Simulation summary

## Mg2ZnCdS3Se (space group No. 123)
PET-OMat-S (machine-learned potential) results
bulk modulus B0: 73 GPa

## intermetallic Nb3WMo4 (space group No. 123)
DFT (PBEsol) results
bulk modulus B0: 248 GPa

## strontium magnesium zinc oxide SrMg2Zn2O5 (space group No. 12)
rigid-ion Morse (force field) results
bulk modulus B0: 105 GPa

## VRhNi2 (space group P4/mmm)
DFT (PBEsol) results
bulk modulus B0: 255 GPa

## intermetallic ZrTi4Ir (space group No. 12)
PET-OMat-S (machine-learned potential) results
bulk modulus B0: 122 GPa

## lanthanum samarium nitride La3SmN4 (space group No. 221)
MACE-MPA-0 (machine-learned potential) results
bulk modulus B0: 132 GPa

## HfTiNb2Co2Si4 (space group No. 8)
PET-OMat-S (machine-learned potential) results
bulk modulus B0: 180 GPa

## V15Co (space group Cmmm)
MACE-MPA-0 (machine-learned potential) results
bulk modulus B0: 192 GPa
expt.: V0.9375Co0.0625 (alloy, Im-3m): bulk modulus 173 GPa (ultrasonic pulse-echo)

## silver thallium sulfide AgTlS2 (space group No. 12)
DFT (PBEsol) results
bulk modulus B0: 78 GPa

## intermetallic MgAg8Sn2 (space group No. 12)
DFT (PBEsol) results
bulk modulus B0: 95 GPa

## Zr3Ti2Pt (space group Cmmm)
EAM (force field) results
remark: doubtful: it relaxed to a cell whose proportions differ from the given one's by over 8%
bulk modulus B0: 121 GPa

## Ga2SeTe2 (space group No. 8)
DFT (r2SCAN) results
bulk modulus B0: 27 GPa
expt.: Ga2SeTe2 (defect zincblende, semi-periodic 2D vacancy structures, F-43m): bulk modulus 40.5 GPa (powder, 300 K, high-pressure X-ray diffraction in diamond anvil cell)